Calculations on Ge2BiSbSe5 in Cm with GGA-PBEsol yield a calculated energy band gap of 0.15 eV.
Calculations on Cd5ZnO6 in C2/m with HSE yield a calculated energy band gap of 1.02 eV. When Cd5ZnO6 (alloy, Fm-3m) is measured, the band gap is 1.09 eV (film, ARPES).
Calculations on the (100) BeAg2SnS4 surface in I-4 (film 11.3 angstroms in thickness) with HSE yield a calculated energy band gap of 2.49 eV.
With HISS, we obtain for the (001) VNbO4 surface in C2/m (film 6.2 angstroms in thickness) a calculated energy band gap of 3.92 eV.
With HSE, we obtain for the (110) Ti2TaNbC4 surface in P4mm (film 8.8 angstroms in thickness) a calculated energy band gap of 0.00 eV.
With HSE, we obtain for the (001) surface of CsAuSe2S in C2/c (3.5 Å film) a calculated energy band gap of 2.97 eV.
Calculations on the (001) silver sulphide surface in P212121 (film 7.1 angstroms in thickness) with r²SCAN yield a calculated energy band gap of 0.75 eV. Measurements on bulk Ag2S (α, monoclinic) find a band gap of 1.0 eV (298 K, approximate).
Calculations on the (100) Ru6Pt surface in C2/m (film 8.8 angstroms in thickness) with HSE yield a calculated energy band gap of 0.00 eV.